DFT results

compound & space group & case & method & computed band gap [eV] & measured \\
\hline
GaInO₃ & R3c & (101̄0) in-plane biaxial strain of -1% & HSE06@PBE & 3.38 & unstrained GaInO3 (β-Ga2O3 type, C2/m): band gap = 3.3 eV (approximate) \\
Fe₃Li₃Se₄ & Cm & (001) in-plane biaxial strain of -3% & DFT-PBEsol & 0.00 & - \\
potassium iodide & Fm3̄m & - & GW (G0W0 from LDA) & 6.04 & band gap = 6.3 eV (rocksalt, 80 K, direct, Γ15(3/2)-Γ1 interband threshold, optical absorption) \\
S₅TaV & I4mm & in the TaNbS₅ lattice & revPBE & 0.00 & - \\
TaNb6C7 & R-3m & - & r2SCAN+SOC & 0.00 & - \\
Ca₂O₆SiTi & P4/mmm & -2.25% uniaxial deformation along [001] & PW91 & 2.15 & - \\
AlB2PAs2 & P3m1 & - & DFT-PBEsol & 0.51 & - \\
zincblende stannous sulfide & - & - & DFT-PBE & 0.15 & SnS (Pnma): band gap = 1.08 eV (300 K, optical absorption) \\
Al4P3As & Amm2 & - & GW (G0W0 from PBEsol) & 1.99 & - \\
CO₆Si₂ & C2 & P = 5 GPa & HSE06@PBE & 8.52 & - \\
Ge3Si5 & Pmm2 & +1% biaxial strain in the (001) plane & GFN1-xTB (tight binding) & 0.31 & - \\
ordered Ge₀.₂₅Si₀.₇₅ & P3m1 & - & DFT (LDA) & 0.26 & - \\
Ge3N4 & P31c & -2.25% uniaxial strain along [1-100] & DFT-PBEsol & 2.37 & - \\
lithium bismuthate & R3̄c & - & HSE06+D3(BJ)-ATM & 1.71 & LiBiO3 (Pccn): optical gap = 1.63 eV (diffuse reflectance) \\
Li3N & P6/mmm & +1% biaxial strain in the (0001) plane & GW (G0W0 from PBEsol) & 1.82 & unstrained Li3N (hexagonal alpha-Li3N, P6/mmm): band gap = 2.18 eV (single crystal, optical measurement) \\
SiGe & R3m & - & DFT (LDA) & 0.34 & Si0.5Ge0.5 (alloy, amorphous): optical gap = 1.43 eV (film, hydrogenated a-Si,Ge:H, about 50 at.% Ge, magnetron sputtered, Tauc plot) \\